{"formula": "GeTe", "sg": "P2₁3", "xc": "HSE06", "theoretical band-gap energy [eV]": 1.11, "experiment": "GeTe (amorphous): optical gap 0.5 eV (300 K, photon energy where absorption coefficient is 100 cm-1, optical absorption)"}
{"formula": "Mg₅Al₆O₁₄", "sg": "P1̄", "xc": "HSE06", "theoretical band-gap energy [eV]": 6.65}
{"formula": "Zn₃AsI₃", "sg": "Pmm2", "xc": "HSE06", "theoretical band-gap energy [eV]": 2.53}
{"formula": "BiCdI₂", "sg": "P3̄m1", "xc": "HSE06", "theoretical band-gap energy [eV]": 0.45}
{"formula": "ZnTaNbO₆", "sg": "Pbcn", "xc": "HSE06", "theoretical band-gap energy [eV]": 4.56}
{"formula": "HfTaCoNiSi₂", "sg": "R3m", "xc": "HSE06", "theoretical band-gap energy [eV]": 1.46}
{"formula": "MgSiF6", "sg": "P312", "xc": "DD-r2SCANH", "theoretical band-gap energy [eV]": 14.74}
{"formula": "KTmS₂", "sg": "R3̄m", "xc": "HSE06", "remark": "4f levels left out", "theoretical band-gap energy [eV]": 3.28}
{"formula": "Bi₂O₂ICl₂", "sg": "P1̄", "xc": "HSE06", "theoretical band-gap energy [eV]": 1.92}
{"formula": "half-Heusler YNiSb", "xc": "HSE06", "theoretical band-gap energy [eV]": 0.44}
{"formula": "K₂NaMoO₃F₃", "sg": "R3", "xc": "HSE06", "theoretical band-gap energy [eV]": 5.31}
{"formula": "CaTiTa₃V₂Co₂Ru₄Sb₇", "sg": "R3m", "xc": "HSE06", "theoretical band-gap energy [eV]": 0.00}
{"formula": "(NO)(PF6)", "sg": "P1", "case": "start: r²SCAN", "xc": "GW (G0W0 from r2SCAN)", "theoretical band-gap energy [eV]": 7.68}
{"formula": "ZnInAlO₄", "sg": "Cmcm", "xc": "G0W0 with spin-orbit coupling", "theoretical band-gap energy [eV]": 4.04}
{"formula": "FeAlBP₃O₁₂", "sg": "P6₃", "xc": "r2SCAN+U", "theoretical band-gap energy [eV]": 3.10}
{"formula": "MgMn(CN2)2", "sg": "R-3m", "xc": "HSE06", "theoretical band-gap energy [eV]": 4.00}
{"formula": "Sc₄Hf₂Si₆O₁₉N₂", "sg": "C2/m", "xc": "r2SCAN", "theoretical band-gap energy [eV]": 3.28}
{"formula": "CaGdTiTaO₇", "sg": "Imma", "xc": "HSE06", "theoretical band-gap energy [eV]": 4.64}
{"formula": "La₄Ti₃O₁₂", "sg": "R3̄", "xc": "HSE06", "theoretical band-gap energy [eV]": 4.57, "experiment": "band gap 3.95 eV (powder, diffuse reflectance onset)"}
{"formula": "NbSe₂", "sg": "P6₃/mmc", "xc": "vdW-DF-cx", "theoretical band-gap energy [eV]": 0.00, "experiment": "band gap 0 eV (a metal, no gap)"}
{"formula": "LiAsSe₂", "sg": "R3̄m", "xc": "HSE06", "theoretical band-gap energy [eV]": 1.35, "experiment": "LiAsSe2 (Cc): band gap 1.06 eV (powder)"}
{"formula": "La₃Al₂O₇", "sg": "I4/mmm", "xc": "r2SCAN+rVV10", "theoretical band-gap energy [eV]": 0.00}
{"formula": "Li₂HfWN₄", "sg": "Pc", "xc": "r2SCAN", "theoretical band-gap energy [eV]": 2.16}
{"formula": "HfZr₂GeO₈", "sg": "I4̄2m", "xc": "HSE06", "theoretical band-gap energy [eV]": 5.78}
{"formula": "Mg₃InP₃", "sg": "R3m", "xc": "HSE06", "theoretical band-gap energy [eV]": 1.85}
{"formula": "calciotantite (CaTa₄O₁₁)", "xc": "HSE06", "theoretical band-gap energy [eV]": 5.16, "experiment": "band gap 4.4 eV (powder)"}
{"formula": "CsGeTe₂", "sg": "P2₁/c", "xc": "G0W0 with spin-orbit coupling", "theoretical band-gap energy [eV]": 1.55}
{"formula": "Y₂HfO₅", "sg": "C2/c", "xc": "HSE06", "theoretical band-gap energy [eV]": 5.23}
{"formula": "Bi₂OF₄", "sg": "R3̄m", "xc": "HSE06+D3", "theoretical band-gap energy [eV]": 5.29}
{"formula": "LuScBr₄Cl₂", "sg": "C2/m", "xc": "r2SCAN+rVV10", "theoretical band-gap energy [eV]": 3.06}
{"formula": "SnSe", "sg": "R3m", "xc": "HSE06", "theoretical band-gap energy [eV]": 0.31, "experiment": "SnSe (orthorhombic distorted rocksalt): band gap 0.9 eV"}
{"formula": "Ni₅Ge₄O₁₃", "sg": "C2", "xc": "r2SCAN+U", "theoretical band-gap energy [eV]": 2.61}